Relaxed structures from a DFT study of Li on La's site in LaAlO3 (R-3c)

They can include metastable forms and reference structures, such as a clean host or a free molecule. Learned potentials proposed many of the starting structures, and made any amorphous part.

A periodic cell (Al16La15LiO48), relaxed in HSE06:
80
Lattice="-5.3688 3.0997 8.7405 -5.3688 -3.0997 -8.7405 0 -6.1993 8.7405" pbc="T T T"
Li -5.751 -2.887 -5.75
O -3.764 -2.254 -5.544
Al -7.993 -1.584 -4.39
Al -2.621 -1.497 -4.214
O -6.682 -2.352 -3.29
O -5.123 -4.671 -3.241
O -3.926 -2.105 -2.988
Al -5.34 -3.104 -2.217
O -6.736 -4.026 -1.24
La -5.382 -6.207 -1.111
La -8.052 -1.59 -1.145
O -4.049 -3.82 -0.962
O -5.594 -1.602 -0.954
La -2.676 -1.537 -1.007
Al -10.716 -0.007 0.033
Al -5.368 -0.002 0.029
O -9.298 -0.925 0.934
O -5.152 -7.679 0.972
O -6.667 -5.508 0.973
O -7.762 -3.138 1.034
O -3.99 -0.842 1.043
La -5.289 -3.146 1.071
O -2.471 -3.076 1.061
O -1.282 -0.665 1.222
O -3.96 -5.317 1.27
O -6.739 -0.578 1.348
Al -5.422 -6.232 2.124
Al -8.038 -1.716 2.063
Al -2.622 -1.541 2.212
O -6.753 -7.106 3.11
O -4.067 -2.467 3.142
O -9.347 -2.447 3.144
La -8.053 -4.71 3.281
O -5.537 -4.739 3.333
La -2.614 -4.581 3.286
O -2.854 -0.059 3.339
La -5.285 -0.019 3.293
O -4.066 -7.018 3.362
O -1.399 -2.364 3.37
O -6.782 -2.155 3.415
Al -5.336 -3.115 4.393
Al -10.698 -3.043 4.354
O -6.734 0.529 5.263
O -7.854 -6.176 5.407
O -2.414 -6.154 5.422
O -9.33 -3.966 5.354
O -3.962 -3.994 5.355
La -2.584 -1.536 5.431
La -5.392 -6.25 5.512
La -8.079 -1.632 5.528
O -5.093 -1.566 5.462
O -6.654 -3.76 5.593
O -1.274 -3.761 5.596
O -4.013 0.891 5.564
Al -8.032 -4.665 6.551
Al -2.668 -4.657 6.557
Al -5.359 -0.039 6.551
O -9.408 -5.565 7.507
O -4.053 -5.581 7.519
O -6.729 -0.927 7.525
O -5.593 1.518 7.628
O -6.729 -5.379 7.729
O -1.375 -5.362 7.749
O -8.242 -3.13 7.666
La -5.334 -3.098 7.659
O -2.884 -3.142 7.678
O -4.05 -0.683 7.768
Al -2.672 -1.573 8.722
Al -8.031 -1.565 8.755
La -2.649 -4.679 9.828
La -8.059 -4.645 9.774
O -5.152 -4.627 9.788
O -6.668 -2.414 9.751
La -5.363 0.039 9.853
O -3.975 -2.207 9.96
Al -5.359 -3.123 10.923
O -6.77 -4.063 11.903
O -4.046 -3.827 12.104
O -5.524 -1.595 12.055
La -5.294 -3.068 14.209

A periodic cell (Al16La15LiO48, charge -2), relaxed in HSE06 with forces of up to 0.11 eV/Å left:
80
Lattice="-5.3688 3.0997 8.7405 -5.3688 -3.0997 -8.7405 0 -6.1993 8.7405" pbc="T T T"
Al -5.369 -3.111 -8.712
Li -5.274 -2.728 -5.905
Al -5.373 -6.177 -4.372
Al -8.009 -1.58 -4.375
Al -2.722 -1.581 -4.389
O -6.716 -2.385 -3.293
O -5.182 -4.712 -3.198
O -3.954 -2.206 -3.09
Al -5.372 -3.109 -2.222
O -6.762 -3.996 -1.203
La -5.383 -6.202 -1.088
La -8.043 -1.567 -1.107
La -2.693 -1.548 -1.079
O -4.073 -3.79 -0.967
O -5.57 -1.572 -1.049
O -9.319 -0.894 0.922
O -6.667 -5.536 0.973
O -2.458 -3.08 1.05
O -3.958 -0.848 0.978
O -5.131 -7.728 1.068
O -7.819 -3.089 1.093
La -5.359 -3.098 1.087
O -3.983 -5.292 1.232
O -6.649 -0.658 1.24
O -1.277 -0.667 1.244
Al -5.364 -6.213 2.197
Al -8.089 -1.528 2.208
Al -2.634 -1.539 2.208
O -4.089 -2.447 3.119
O -6.752 -7.077 3.151
O -9.407 -2.514 3.156
La -8.063 -4.657 3.286
O -5.604 -4.655 3.291
La -2.677 -4.642 3.283
O -8.29 0 3.27
La -5.385 -0.013 3.293
O -2.939 -0.036 3.322
O -4.04 -6.82 3.401
O -1.449 -2.37 3.404
O -6.758 -2.212 3.422
Al -5.364 -3.1 4.379
O -3.974 -3.99 5.324
O -6.669 0.653 5.327
La -5.364 -6.271 5.419
O -7.836 -6.174 5.441
O -9.346 -3.976 5.351
La -8.119 -1.519 5.41
La -2.598 -1.525 5.418
O -2.449 -6.207 5.454
O -5.094 -1.544 5.452
O -1.289 -3.794 5.622
O -6.661 -3.744 5.614
O -3.997 0.904 5.605
Al -2.693 -4.659 6.558
Al -8.05 -4.648 6.561
Al -5.37 -0.017 6.557
O -9.454 -5.551 7.505
O -4.088 -5.552 7.489
O -6.767 -0.92 7.482
La -5.375 -3.092 7.645
O -8.283 -3.129 7.681
O -2.919 -3.117 7.665
O -5.609 1.528 7.662
O -6.766 -5.339 7.782
O -1.403 -5.337 7.796
O -4.084 -0.672 7.796
Al -5.361 -6.195 8.741
Al -8.048 -1.557 8.733
Al -2.692 -1.555 8.749
O -6.664 -2.423 9.714
O -5.128 -4.632 9.807
La -8.057 -4.679 9.857
La -2.632 -4.685 9.876
La -5.357 0.057 9.877
O -3.98 -2.201 9.979
Al -5.359 -3.107 10.922
O -6.747 -4.006 11.878
O -4.057 -3.801 12.132
O -5.573 -1.597 12.055
La -5.36 -3.109 14.195

A periodic cell (Al16La15LiO48, charge -1, net moment 1 μB), relaxed in HSE06:
80
Lattice="-5.3688 3.0997 8.7405 -5.3688 -3.0997 -8.7405 0 -6.1993 8.7405" pbc="T T T"
Li -4.963 -3.264 -6.106
Al -5.378 -6.159 -4.375
Al -2.728 -1.564 -4.376
O -6.605 -2.389 -3.447
O -5.247 -4.743 -3.122
O -3.89 -2.355 -3.106
Al -5.322 -3.127 -2.168
O -6.857 -3.786 -1.23
O -5.551 -1.483 -1.213
La -5.361 -6.221 -1.077
La -2.661 -1.548 -1.071
La -8.089 -1.533 -1.033
O -4.15 -3.799 -0.882
Al -2.687 -4.649 -0.001
Al -0.018 0.008 0.029
O -6.601 -5.491 0.897
O -3.932 -0.856 0.902
O -9.307 -0.844 0.942
La -5.364 -3.103 1.125
O -5.233 -7.804 1.182
O -3.918 -5.476 1.19
O -7.913 -3.153 1.182
O -2.557 -3.162 1.177
O -6.609 -0.829 1.193
O -1.245 -0.838 1.181
Al -5.369 -6.237 2.214
Al -8.069 -1.542 2.217
Al -2.65 -1.532 2.214
O -6.864 -6.863 3.198
O -5.517 -4.57 3.182
O -9.491 -2.311 3.187
O -4.159 -2.267 3.171
O -8.18 0.068 3.193
O -2.882 0.066 3.21
La -2.674 -4.657 3.266
La -8.063 -4.629 3.275
La -5.393 -0.004 3.27
O -4.092 -6.808 3.479
O -1.506 -2.344 3.471
O -6.821 -2.244 3.477
Al -5.37 -3.098 4.38
O -9.284 -3.968 5.291
O -3.912 -3.954 5.271
O -6.585 0.7 5.281
La -5.347 -6.205 5.437
La -2.668 -1.569 5.432
La -8.114 -1.515 5.431
O -7.891 -6.303 5.589
O -2.532 -6.267 5.573
O -6.586 -3.937 5.578
O -1.219 -3.94 5.586
O -5.216 -1.62 5.569
O -3.862 0.712 5.6
Al -8.045 -4.648 6.57
Al -2.69 -4.648 6.564
Al -5.366 -0.01 6.569
O -4.153 -5.374 7.538
O -6.839 -0.723 7.538
O -9.509 -5.383 7.56
O -8.196 -3.028 7.555
O -2.833 -3.026 7.552
O -5.494 1.619 7.563
La -5.368 -3.099 7.657
O -1.457 -5.345 7.846
O -6.831 -5.329 7.867
O -4.164 -0.698 7.874
Al -5.376 -6.188 8.741
Al -2.698 -1.55 8.742
O -6.602 -2.397 9.654
O -5.22 -4.714 9.934
La -2.638 -4.678 9.892
La -8.086 -4.64 9.882
La -5.392 0.031 9.894
O -3.901 -2.386 9.953
Al -5.364 -3.103 10.931
O -6.82 -3.829 11.92
O -5.497 -1.499 11.943
O -4.153 -3.799 12.229
Al -2.713 -4.633 13.073
La -5.394 -3.086 14.211

A periodic cell (Al16La15LiO48), relaxed in DD-RSH-CAM with forces of up to 0.12 eV/Å left:
80
Lattice="-5.3688 3.0997 8.7405 -5.3688 -3.0997 -8.7405 0 -6.1993 8.7405" pbc="T T T"
Li -5.733 -2.85 -5.793
O -3.75 -2.205 -5.534
Al -7.993 -1.586 -4.39
O -6.685 -2.347 -3.283
O -5.131 -4.678 -3.234
O -3.93 -2.106 -2.989
Al -5.34 -3.107 -2.218
O -6.737 -4.025 -1.24
La -5.385 -6.209 -1.111
La -8.047 -1.593 -1.145
O -4.046 -3.825 -0.965
O -5.584 -1.597 -0.955
La -2.675 -1.536 -1.007
Al -10.717 -0.008 0.034
Al -5.369 -0.003 0.029
O -9.298 -0.927 0.938
O -5.162 -7.684 0.981
O -6.665 -5.511 0.972
O -7.771 -3.143 1.03
O -3.989 -0.837 1.043
La -5.291 -3.145 1.069
O -2.48 -3.079 1.065
O -1.285 -0.673 1.214
O -3.962 -5.321 1.258
O -6.744 -0.587 1.348
Al -5.424 -6.228 2.122
Al -8.038 -1.732 2.058
Al -2.619 -1.54 2.214
O -6.756 -7.097 3.114
O -9.347 -2.458 3.139
O -4.068 -2.462 3.149
La -8.057 -4.709 3.279
O -5.538 -4.734 3.326
La -2.615 -4.588 3.29
O -2.845 -0.058 3.337
La -5.283 -0.025 3.297
O -4.068 -6.992 3.369
O -1.404 -2.375 3.369
O -6.784 -2.162 3.41
Al -5.334 -3.119 4.394
Al -10.697 -3.044 4.353
Al -2.619 -7.687 4.536
O -6.735 0.536 5.263
O -7.862 -6.178 5.41
O -2.42 -6.156 5.435
O -9.327 -3.964 5.358
O -3.961 -3.99 5.36
La -2.588 -1.536 5.433
La -5.394 -6.246 5.516
La -8.072 -1.636 5.527
O -5.107 -1.57 5.462
O -6.653 -3.77 5.592
O -1.274 -3.767 5.593
O -4.011 0.881 5.562
Al -8.032 -4.669 6.554
Al -2.667 -4.656 6.559
Al -5.356 -0.043 6.551
O -9.409 -5.559 7.514
O -4.056 -5.57 7.526
O -6.728 -0.922 7.528
O -5.583 1.514 7.627
O -6.729 -5.381 7.73
O -1.374 -5.364 7.75
O -8.232 -3.129 7.661
La -5.329 -3.094 7.658
O -2.877 -3.142 7.678
O -4.052 -0.692 7.767
Al -2.67 -1.575 8.722
Al -8.029 -1.566 8.754
O -6.666 -2.411 9.75
La -2.653 -4.679 9.824
La -8.058 -4.644 9.775
O -5.166 -4.631 9.792
La -5.361 0.037 9.854
O -3.974 -2.222 9.954
Al -5.36 -3.123 10.924
O -6.771 -4.054 11.91
O -4.047 -3.834 12.1
O -5.517 -1.596 12.053
La -5.294 -3.069 14.206

A periodic cell (Al16La15LiO48, charge -2), relaxed in DD-RSH-CAM with forces of up to 0.13 eV/Å left:
80
Lattice="-5.3688 3.0997 8.7405 -5.3688 -3.0997 -8.7405 0 -6.1993 8.7405" pbc="T T T"
Al -5.368 -3.112 -8.712
Li -5.268 -2.717 -5.933
Al -5.373 -6.179 -4.373
Al -8.01 -1.58 -4.373
Al -2.721 -1.582 -4.39
O -6.717 -2.378 -3.287
O -5.198 -4.712 -3.198
O -3.954 -2.218 -3.098
Al -5.374 -3.109 -2.22
O -6.77 -3.988 -1.2
La -5.374 -6.201 -1.091
La -8.042 -1.566 -1.107
La -2.697 -1.551 -1.077
O -4.078 -3.794 -0.966
O -5.562 -1.57 -1.05
O -9.318 -0.886 0.93
O -6.664 -5.529 0.974
O -3.955 -0.843 0.977
O -5.144 -7.73 1.074
O -7.825 -3.091 1.094
La -5.355 -3.097 1.086
O -2.462 -3.082 1.054
O -3.98 -5.3 1.231
O -6.645 -0.664 1.237
O -1.278 -0.678 1.234
Al -5.364 -6.209 2.199
Al -8.088 -1.53 2.208
Al -2.634 -1.538 2.208
O -4.093 -2.439 3.121
O -6.755 -7.065 3.157
O -9.408 -2.504 3.162
La -8.068 -4.656 3.29
O -5.599 -4.652 3.292
La -2.68 -4.646 3.282
O -8.261 0.001 3.267
La -5.376 -0.011 3.293
O -2.926 -0.035 3.322
O -4.047 -6.835 3.401
O -1.452 -2.376 3.405
O -6.759 -2.217 3.423
Al -5.362 -3.1 4.38
O -3.971 -3.983 5.326
O -6.666 0.658 5.329
La -5.361 -6.27 5.422
O -7.839 -6.175 5.444
O -9.344 -3.972 5.351
La -8.126 -1.521 5.413
La -2.606 -1.523 5.417
O -2.456 -6.21 5.458
O -5.108 -1.546 5.456
O -6.657 -3.754 5.612
O -1.288 -3.804 5.618
O -3.994 0.895 5.605
Al -2.693 -4.66 6.557
Al -8.052 -4.647 6.562
Al -5.37 -0.016 6.558
O -9.458 -5.546 7.507
O -4.09 -5.543 7.492
O -6.769 -0.911 7.487
La -5.373 -3.093 7.645
O -8.273 -3.126 7.678
O -2.909 -3.116 7.664
O -5.602 1.528 7.662
O -6.768 -5.343 7.782
O -1.406 -5.344 7.795
O -4.089 -0.679 7.797
Al -5.359 -6.195 8.74
Al -8.05 -1.556 8.733
Al -2.693 -1.555 8.75
O -6.66 -2.416 9.712
O -5.14 -4.633 9.807
La -8.059 -4.675 9.851
La -2.639 -4.688 9.88
La -5.352 0.06 9.881
O -3.975 -2.211 9.977
Al -5.358 -3.106 10.921
O -6.75 -3.998 11.876
O -4.06 -3.806 12.132
O -5.567 -1.597 12.051
La -5.357 -3.112 14.191

A periodic cell (Al16La15LiO48, charge -1, net moment 1 μB), relaxed in DD-RSH-CAM:
80
Lattice="-5.3688 3.0997 8.7405 -5.3688 -3.0997 -8.7405 0 -6.1993 8.7405" pbc="T T T"
Li -4.943 -3.271 -6.135
Al -5.379 -6.154 -4.373
Al -2.732 -1.567 -4.374
O -6.597 -2.393 -3.46
O -5.245 -4.747 -3.113
O -3.884 -2.367 -3.103
Al -5.308 -3.136 -2.154
O -6.856 -3.778 -1.23
O -5.544 -1.484 -1.22
La -5.36 -6.22 -1.074
La -2.663 -1.547 -1.07
La -8.089 -1.532 -1.03
O -4.145 -3.805 -0.875
Al -2.685 -4.65 0.004
Al -0.02 0.008 0.028
O -6.6 -5.481 0.901
O -3.935 -0.852 0.905
O -9.308 -0.838 0.946
La -5.362 -3.104 1.13
O -5.245 -7.804 1.181
O -3.913 -5.485 1.193
O -7.923 -3.153 1.181
O -2.564 -3.164 1.183
O -6.609 -0.836 1.189
O -1.249 -0.843 1.172
Al -5.371 -6.24 2.218
Al -8.069 -1.543 2.218
Al -2.649 -1.528 2.217
O -6.876 -6.854 3.195
O -5.509 -4.571 3.186
O -9.489 -2.307 3.192
O -4.157 -2.261 3.182
O -8.163 0.066 3.193
O -2.882 0.073 3.205
La -2.677 -4.656 3.268
La -8.066 -4.627 3.273
La -5.393 -0.002 3.27
O -4.094 -6.816 3.476
O -6.82 -2.251 3.47
O -1.508 -2.348 3.47
Al -5.371 -3.098 4.381
O -9.283 -3.964 5.296
O -3.914 -3.947 5.28
O -6.581 0.71 5.286
La -5.347 -6.196 5.44
La -2.673 -1.576 5.438
La -8.107 -1.516 5.433
O -7.896 -6.309 5.588
O -2.548 -6.265 5.573
O -6.589 -3.945 5.57
O -1.223 -3.942 5.582
O -5.225 -1.617 5.565
O -3.855 0.704 5.595
Al -8.045 -4.652 6.569
Al -2.689 -4.647 6.566
Al -5.364 -0.009 6.568
O -4.153 -5.369 7.542
O -6.84 -0.714 7.546
O -9.507 -5.379 7.564
O -8.185 -3.028 7.556
O -2.82 -3.026 7.552
O -5.483 1.618 7.565
La -5.369 -3.099 7.656
O -1.455 -5.351 7.841
O -6.832 -5.335 7.863
O -4.165 -0.707 7.869
Al -5.376 -6.191 8.74
Al -2.696 -1.548 8.741
O -6.602 -2.391 9.658
O -5.233 -4.715 9.936
La -2.642 -4.678 9.885
La -8.083 -4.642 9.879
O -3.903 -2.392 9.948
La -5.391 0.03 9.89
Al -5.368 -3.101 10.931
O -6.824 -3.82 11.924
O -5.493 -1.494 11.938
O -4.163 -3.797 12.225
Al -2.73 -4.624 13.062
La -5.4 -3.082 14.213

A periodic cell (Al16La15LiO48, charge -1, net moment 1 μB), relaxed in HSE06:
80
Lattice="-5.3688 3.0997 8.7405 -5.3688 -3.0997 -8.7405 0 -6.1993 8.7405" pbc="T T T"
Li -4.958 -2.934 -4.817
Al -5.37 -6.16 -4.4
Al -8.017 -1.566 -4.4
O -5.234 -4.587 -3.377
O -6.617 -2.26 -3.363
O -3.937 -2.248 -3.12
Al -5.386 -3.108 -2.215
O -6.825 -3.958 -1.293
La -5.36 -6.179 -1.105
La -8.029 -1.55 -1.108
La -2.724 -1.565 -1.145
O -4.139 -3.921 -1.009
O -5.494 -1.623 -1.004
O -5.243 -7.647 0.93
O -9.26 -0.741 0.928
O -6.593 -5.36 0.974
O -7.905 -3.028 0.98
O -2.526 -2.994 0.96
O -3.864 -0.708 0.96
La -5.395 -3.118 1.08
O -3.914 -5.327 1.269
O -6.584 -0.697 1.275
O -1.238 -0.707 1.263
Al -5.377 -6.24 2.19
Al -2.716 -1.57 2.219
Al -8.097 -1.534 2.193
O -6.874 -6.956 3.083
O -9.461 -2.492 3.079
O -4.155 -2.406 3.066
La -2.695 -4.672 3.284
La -8.045 -4.643 3.29
O -2.873 -0.069 3.344
La -5.392 0.003 3.29
O -4.122 -6.99 3.368
O -5.499 -4.705 3.359
O -6.818 -2.373 3.371
O -1.498 -2.443 3.352
O -8.178 -0.07 3.367
Al -2.702 -7.756 4.34
Al -5.365 -3.096 4.366
O -3.901 -3.808 5.346
La -5.393 -6.23 5.398
O -7.929 -6.132 5.374
O -2.543 -6.14 5.37
O -9.288 -3.82 5.366
La -8.086 -1.559 5.409
O -5.218 -1.48 5.358
La -2.635 -1.524 5.399
O -6.611 0.833 5.367
O -6.602 -3.796 5.645
O -1.231 -3.806 5.66
O -3.934 0.857 5.652
Al -8.054 -4.649 6.556
Al -2.698 -4.649 6.554
Al -5.377 -0.011 6.556
O -9.516 -5.507 7.434
O -4.164 -5.504 7.42
O -6.833 -0.874 7.428
La -5.37 -3.101 7.648
O -8.196 -3.177 7.747
O -2.829 -3.178 7.748
O -6.839 -5.482 7.755
O -1.485 -5.518 7.783
O -4.152 -0.828 7.754
O -5.551 1.481 7.776
Al -10.687 -6.168 8.727
Al -5.365 -6.189 8.727
Al -8.046 -1.551 8.727
Al -2.69 -1.55 8.731
O -5.215 -4.576 9.726
O -6.591 -2.256 9.727
La -8.113 -4.684 9.859
La -2.668 -4.629 9.854
La -5.349 0.004 9.853
O -3.914 -2.242 10.022
Al -5.371 -3.101 10.915
O -6.821 -3.961 11.818
O -4.155 -3.936 12.117
O -5.517 -1.632 12.116
La -5.365 -3.098 14.166
